{"formula": "PdF2-type magnesium fluoride(001) surface", "case": "film thickness 9.9 Å", "xc": "r2SCAN", "computed smallest direct gap [eV]": 6.574, "experimental value": "bulk MgF2 (P42/mnm): band gap 12.2 eV"}
{"formula": "rhombohedral germanium carbide (GeC)", "sg": "R-3m", "xc": "PW91", "computed smallest direct gap [eV]": 1.550}
{"formula": "orthorhombic Mg2O3Zn(010) surface", "sg": "Immm", "case": "film thickness 4.3 Å", "xc": "PBE+D4", "computed smallest direct gap [eV]": 2.242}
{"formula": "monoclinic BiSbSeTe2", "sg": "Pm", "case": "2D slab, layer count 2", "xc": "PBE+D3(BJ)", "computed smallest direct gap [eV]": 0.467}
{"formula": "monoclinic AlAsInP(010) surface", "sg": "Cc", "case": "film thickness 4.1 Å", "xc": "PBEsol", "computed smallest direct gap [eV]": 1.949}
{"formula": "InGa3P4", "sg": "P3m1", "case": "(11-20) surface, 9.9 Å film", "xc": "HSE06@PBE", "computed smallest direct gap [eV]": 2.296}
{"formula": "monoclinic Cd2IP3(001) surface", "sg": "C2/c", "case": "film thickness 7.4 Å", "xc": "PBE", "computed smallest direct gap [eV]": 0.361, "experimental value": "bulk Cd2IP3 (Cc): band gap 1.83 eV"}
{"formula": "trigonal CdMgS2(11-20) surface", "sg": "P3m1", "case": "film thickness 6.1 Å", "xc": "HSE06@PBE", "computed smallest direct gap [eV]": 3.524}
{"formula": "Ba3GaN3", "case": "slab model of the (0001) surface, ~8 Å thick, indexed on the ordered crystal's axes, outermost Ga replaced by Sc", "xc": "PBEsol", "computed smallest direct gap [eV]": 0.696}
{"formula": "orthorhombic GeO4Si(100) surface", "sg": "Pmn21", "case": "film thickness 8.3 Å", "xc": "HSE06@PBE", "computed smallest direct gap [eV]": 2.990}
{"formula": "zinc-blende CdSe", "sg": "F-43m", "case": "(110) surface, 6.6 Å film", "xc": "LDA", "computed smallest direct gap [eV]": 1.311, "experimental value": "bulk CdSe (sphalerite, F-43m): band gap 1.7 eV (300 K, direct)"}
{"formula": "tetragonal tantalum arsenide (TaAs)", "sg": "I41md", "case": "(100) surface, film thickness 3.5 Å", "xc": "r2SCAN", "computed smallest direct gap [eV]": 0.243}